First-principles data

| compound | space group | system | method | remark | result | experiment |
|---|---|---|---|---|---|---|
| orthorhombic ZnCdCu2F8 | Cmme, #67 | - | PBE+U | doubtful: it includes the strain energy of another functional's geometry | energy relative to the I422 ordering -2.351 meV/atom | - |
| In2Te2S | - | atomically thin sheet | DFT-PBE | - | work function φ 5.2 eV | - |
| W3MoO12 | P4 | - | PET-OMAD-S (machine-learned potential) | - | atomic volume 14 A^3/atom | - |
| monoclinic CdZnSSe | Cm, #8 | -1.5% biaxial strain in the (010) plane | DFT-PBE | - | a-axis lattice constant 15.04 Å; unit-cell parameter b 4.164 Å; c 9.697 Å; ρ 4.914 g/cm3; ⟨dNN⟩ 2.433 Å; shortest Cd–X distance (X in the first shell) 2.538 Å | - |
| tetragonal TaWC2 | P4/mmm, #123 | - | RPBE | - | mean density of states in a window of roughly ±0.2 eV centred on EF 0.395 states/eV per atom; mean Fermi speed 8.450 10⁵ m/s | - |
| hexagonal BAlN2 | P-6m2, #187 | - | HSE06@PBE | - | calculated energy band gap 3.3 eV | - |
| rhombohedral Zn2InAl3O8 | R-3m, #166 | at 12 GPa | DFT-r2SCAN | - | a-axis lattice constant 5.669 Å; c 14.61 Å; ρ 5.567 g/cm3; ⟨dNN⟩ 1.911 Å; shortest Zn–X distance (X in the first shell) 1.934 Å; longest center-to-vertex distance in the Zn coordination polyhedron 1.982 Å | - |
| rhombohedral In2SeS | R3m, #160 | - | PBEsol+D3(BJ) | - | atomic volume 26 A^3/atom | - |
| GeSi2N4 | Pm | at 6 GPa | DFT-PBEsol | - | longest center-to-vertex distance in the Si coordination polyhedron 1.758 Å; volume change -2.530 % | - |
| orthorhombic Sr4CoWO8 | Cmmm, #65 | - | PBE+U | - | formation enthalpy -2.7 eV per atom | - |
| trigonal CrMoN2 | P-3m1, #164 | - | DFT (LDA) | doubtful | mean density of states in a window of roughly ±0.2 eV centred on EF 0.687 states/eV per atom; mean Fermi speed 4.344 10⁵ m/s | - |
| Sb2STe2 | C2/m | +2.25% shear strain between [010] and [100] | PET-OMat-S+D3(BJ) (machine-learned potential) | - | E_strain 1.130 meV/atom; shear stress component 0.560 GPa | - |
| orthorhombic Ti2MoNbRu4 | Pmmm, #47 | -1.2% biaxial strain in the (100) plane | PET-MAD-S 1.6 (machine-learned potential) | - | E_strain 4.233 meV/atom; ⟨σ∥⟩ (tension positive) -3.703 GPa | - |
| monoclinic Ge3HfO8 | P2/m, #10 | - | DFT-PBEsol | - | calculated lowest direct band-gap energy E_dir 1.423 eV | - |
| monoclinic Ga8P7Sb | Cm, #8 | +4.5% uniaxial strain along [010] | HSE06@PBE | - | calculated lowest direct band-gap energy E_dir 0.869 eV | - |
| orthorhombic Ba2SiO4 | - | at 1.5 GPa | DFT-PBEsol | - | atomic volume 15 A^3/atom | Ba2SiO4 (Pnma) at ambient pressure: volume 15.84 Å³/atom (diffraction) |
| orthorhombic Na2LiS3 | Amm2, #38 | +1% biaxial strain in the (001) plane | DFT-PBEsol | - | hole conductivity effective mass (directional harmonic mean) 0.872 m0; E_strain 0.611 meV/atom; ⟨σ∥⟩ (tension positive) 0.651 GPa | - |
| Sb2Se3 | - | atomically thin sheet | HSE06@PBE | doubtful: the step to a band edge, which was taken from another method's bands, may not hold here | VBM depth below vacuum 5.5 eV | - |
| hexagonal close-packed Al | - | +0.5% biaxial strain in the (0001) plane | EAM (force field) | without LO-TO splitting | highest phonon wavenumber at q = 0 (without LO–TO splitting) 297 cm⁻¹ | - |
| monoclinic K2MgFeF6 | C2/m, #12 | - | DFT-PBEsol | - | largest atomic spin magnetic moment 3.547 μ_B | - |
| rhombohedral CdHgSSe | R3m, #160 | +1.6% uniaxial strain along [0001] | Stillinger-Weber (force field) | - | lowest optical-branch frequency at the BZ center (negative for an imaginary mode) 64.46 cm⁻¹ | - |
| half-Heusler YNiBi | F-43m, #216 | - | DFT-HSE06 | - | calculated energy band gap 0.3 eV | - |
| tetragonal K2TaNbO6 | P4/mmm, #123 | at 8 GPa | DFT (LDA) | - | orientationally averaged electronic relative permittivity εr,∞ 5.862 | - |
| hexagonal Mn3IrAl3Sn | P-6m2, #187 | - | DFT-r2SCAN | - | magnetic moment per atom 1.2 Bohr magnetons per atom | - |